Al2Nb4CN [P-3m1] was studied in WC, where its D(E) averaged from about 0.2 eV below to about 0.2 eV above E_F equals 0.400 states/eV per atom.
Within PBEsol on HSE06 bands with spin–orbit coupling, Na2Te [Fm-3m] (-3% uniaxial strain along [001]) is found to have a spherically averaged electron mobility μ_n (300 K) of 133.9 cm² V⁻¹ s⁻¹, an electron mobility μ_e in the loading direction at room temperature of 132.9 cm² V⁻¹ s⁻¹ and an average μ_e perpendicular to the stress direction at room temperature of 134.4 cm² V⁻¹ s⁻¹.
Within PET-OMAD-S (machine-learned potential), Pd2V [Immm] (remark: without LO-TO splitting) is found to have an ω_max(Γ) of 234 cm-1.
ZrSiC2 [P3m1] was studied in DFT-PBEsol, where its lowest ω_opt(Γ) (< 0 if imaginary) equals 165.8 cm-1.
Within r²SCAN+rVV10, vacancy-ordered double perovskite Cs2TeCl6 [Fm-3m] is found to have a mean atomic volume of 31.0 Å³/atom. When it is measured, the volume is 31.65 Å³/atom (diffraction).
GaBPSb [P3m1] (at 3 GPa) was studied in DFT-PBEsol, where its lattice constant a equals 3.702 Å, its unit-cell edge length c equals 6.209 Å, its crystal density equals 5.256 g/cm3, its average nearest-neighbour interatomic distance equals 2.128 Å, its distance from phosphorus to the closest atom in its first coordination shell equals 1.967 Å and its longest P–X distance (X = first-shell neighbor) equals 1.967 Å.
Within DFT-PBEsol, ZrNb2C [P63/mmc] is found to have a mean atomic volume of 16.0 Å³/atom.
Within RPBE, Cu [Fm-3m] (+0.75% biaxial strain in the (001) plane) is found to have a resistivity–mean free path product in the basal plane of 6.922 10⁻¹⁶ Ω m², a product of resistivity and electron mean free path along the c direction of 6.976 10⁻¹⁶ Ω m², an energy relative to the unstrained structure of 0.171 meV/atom and an average of the two in-plane principal stresses (tension taken as positive) of 0.424 GPa.
AlCu2Ni [F-43m] was studied in DFT-PBEsol, where its enthalpy of formation equals -0.27 eV per atom.
Within PET-MAD-S 1.6 (machine-learned potential), MoWC [I-4m2] is found to have a G_Hill of 141.1 GPa, a Hill-averaged Young's modulus of 365.5 GPa, a second-order elastic constant C11 of 617.8 GPa, a second-order elastic constant C12 of 133.0 GPa, a second-order elastic constant C13 of 179.9 GPa and a second-order elastic constant C33 of 467.1 GPa.
NiPdSi4 [P4/mmm] was studied in DFT-PBE, where its D(E) averaged from about 0.2 eV below to about 0.2 eV above E_F equals 0.333 states/eV per atom.
Within DFT-PBEsol, In2AlP2Sb [I-4m2] is found to have a shear sound speed (polycrystalline) of 2.474 km s⁻¹ and a Debye temperature from elastic wave velocities of 277.1 K.
Within DFT-r2SCAN, ordered Sn0.5Ge0.5 [Pmma] is found to have a calculated bandgap energy of 0.00 eV.
Within PBE0, LiC [Immm] (+1.6% biaxial strain in the (001) plane, other dimensions held) is found to have a calculated E_g^dir of 5.443 eV.
Within DFT-PBEsol, zinc-blende ZnS (-0.5% uniaxial strain along [111]) is found to have a mean atomic volume of 19.2 Å³/atom. Experimentally, unstrained ZnS (F-43m) has a volume of 19.78 Å³/atom (diffraction).
Within HSE06@PBE, ZnKAs [P-6m2] is found to have a calculated bandgap energy of 1.11 eV.
Ni2CaSi2 [I4/mmm] was studied in WC, where its D(E) averaged from about 0.2 eV below to about 0.2 eV above E_F equals 0.580 states/eV per atom.
CoRuAl2 [P4/mmm] (1 + 1 superlattice) was studied in DFT-PBEsol, where its Debye temperature from elastic wave velocities equals 577.9 K.
L12 In3Y (+0.5% biaxial strain in the (001) plane) was studied in DFT (LDA), where its calculated bandgap energy equals 0.00 eV. In the lab, unstrained In3Y (Pm-3m) shows a band gap of 0 eV (a metal, no gap).
fcc Pd (+0.75% biaxial strain in the (001) plane) was studied in DFT-r2SCAN, where its resistivity–mean free path product in the basal plane equals 4.437 10⁻¹⁶ Ω m², its product of resistivity and electron mean free path along the c direction equals 4.506 10⁻¹⁶ Ω m², its energy relative to the unstrained structure equals 0.458 meV/atom and its average of the two in-plane principal stresses (tension taken as positive) equals 0.599 GPa.
Within DFT-PBEsol, YPt2Sn [Fm-3m] is found to have a D(E) averaged from about 0.2 eV below to about 0.2 eV above E_F of 0.499 states/eV per atom and a mean Fermi velocity ⟨v_F⟩ of 7.401 10⁵ m/s.
Within PET-MAD-S 1.6 (machine-learned potential), Mo3Ti [P4/mmm] is found to have a mean atomic volume of 15.8 Å³/atom.
Within PET-OMAD-S (machine-learned potential), rock-salt ZnO (at 12 GPa) is found to have a mean atomic volume of 9.2 Å³/atom. Experiment gives ZnO (P63mc) at ambient pressure a volume of 11.90 Å³/atom (298 K, diffraction).
Within PET-OMAD-S (machine-learned potential), rock-salt TlCl [Fm-3m] (remark: without LO-TO splitting) is found to have an ω_max(Γ) of 79 cm-1. When TlCl (Pm-3m) is measured, the zone-centre TO phonon is 63 cm⁻¹ (infrared reflectivity oscillator fit).